DFT results

- MgScRbBr6 (No. 149): r2SCAN (remark: without LO-TO splitting) highest-frequency Γ mode without LO–TO splitting 290 cm⁻¹
- Zn2Ge3O8 (C2/m): PBEsol formation enthalpy -1.66 eV per atom
- AcCuTeO6 (P312): PBEsol CBM effective mass 1.25 m₀
- Zn4HgS5 (R3m): DD-RSH-CAM calculated band gap 2.39 eV
- BaMg2PAs (P3m1): PBEsol formation enthalpy -0.95 eV per atom
- GaCdZr4 (No. 97): r2SCAN average DOS within approximately ±0.2 eV of the Fermi level 1.049 states/eV per atom
- SnO (No. 29), pressure: 4 GPa: rVV10 mean atomic volume 16.9 A^3/atom [lab value: SnO (P4/nmm) at ambient pressure: volume = 18.13 Å³/atom (296 K, diffraction)]
- AuIrTi4 (No. 123), in the Ti4IrCu lattice: r2SCAN (remark: without LO-TO splitting) highest-frequency Γ mode without LO–TO splitting 360 cm⁻¹
- Cs2Mg2Au2Se3S (Cm): PBEsol polycrystalline transverse sound velocity 1.301 km/s, Debye temperature from elastic constants 142.3 K
- Sn3S2Se2Te2 (P3m1): TM average DOS within approximately ±0.2 eV of the Fermi level 0.236 states/eV per atom
- half-Heusler BiRhTi: PBEsol long-wavelength refractive index n_∞ averaged over polarisation directions 4.669, birefringence n_∥ − n_⊥ relative to the optic axis 0.000
- ZnHgCd2Te4 (No. 156): DD-RSH-CAM calculated direct band gap 1.240 eV